DFT results

Q: What does SevenNet-0+D3(BJ) (machine-learned potential) give for Hf4N4SO (Cm, No. 8) (remark: without LO-TO splitting)?
A: The top zone-centre optical mode is 810 cm-1.

Task: estimate the GGA-PBE result for NiCu (C2/m, No. 12) ([001], [010] shear strain component = +2.4%).
Answer: density of states N(E) averaged over approximately EF ± 0.2 eV 1.078 states/eV per atom, mean Fermi velocity ⟨vF⟩ 2.368 10⁵ m/s, electron spin polarization in an energy window around EF -39.77 %, maximum spin magnetic moment on a single atom 0.195 Bohr magnetons, energy difference ΔE with respect to the unstrained lattice 1.568 meV atom⁻¹ and shear stress 1.841 GPa

Task: estimate the r2SCAN meta-GGA result for Lu8Te (P-62m, No. 189) (uniaxial strain ε = -2% along [11-20]).
Answer: density of states N(E) averaged over approximately EF ± 0.2 eV 0.835 states/eV per atom, energy difference ΔE with respect to the unstrained lattice 3.182 meV atom⁻¹ and tension-positive uniaxial stress -1.809 GPa

Q: What does DFT-LDA give for orthorhombic BaH2?
A: The orientationally averaged electronic relative permittivity εr,∞ is 4.631.

Task: estimate the rSCAN result for NaLiVO2 (Pm, No. 6).
Answer: net magnetization 0.00 μB per atom

Q: What does TPSS give for YScTa2O8 (P2) (remark: doubtful: it includes the strain energy of another functional's geometry)?
A: The formation energy is -3.24 eV atom⁻¹.

As measured, Zr (P6/mmm) has a shear modulus of 45.1 GPa (ultrasonic interferometry at 6.9-10.9 GPa) and a Young's modulus of 118.3 GPa (ultrasonic velocities).
Task: estimate the r2SCAN meta-GGA result for omega-phase Zr.
Answer: density of states N(E) averaged over approximately EF ± 0.2 eV 0.892 states/eV per atom, mean Fermi velocity ⟨vF⟩ 3.439 10⁵ m/s, arithmetic mean of the Voigt and Reuss shear moduli 51.23 GPa, VRH-averaged elastic modulus E 130.8 GPa, elastic modulus C11 171.5 GPa and elastic modulus C12 70.66 GPa

Task: estimate the GGA-PBEsol result for Mg3ZnO4 (Pm-3m) (-1.2% uniaxial strain along [111]).
Answer: calculated VBM–CBM gap 2.23 eV

Q: What does GGA-PBEsol give for In3AsSb2 (I-4m2) (+0.75% biaxial strain in the (001) plane)?
A: The mean atomic volume is 32.7 Å³ per atom.

Task: estimate the PET-OMAD-S+D3(BJ) (machine-learned potential) result for ScGaN2 (R-3m, No. 166).
Answer: formation energy -1.24 eV atom⁻¹

Q: What does r2SCAN meta-GGA give for ZrN (P6_3/mmc, No. 194)?
A: The frequency of the lowest Γ-point optical mode (negative values denote imaginary frequencies) is 128.7 cm-1.

Task: estimate the GGA-PBE result for Ru2Ni3Sn2 (Pnma, No. 62).
Answer: formation energy 0.09 eV atom⁻¹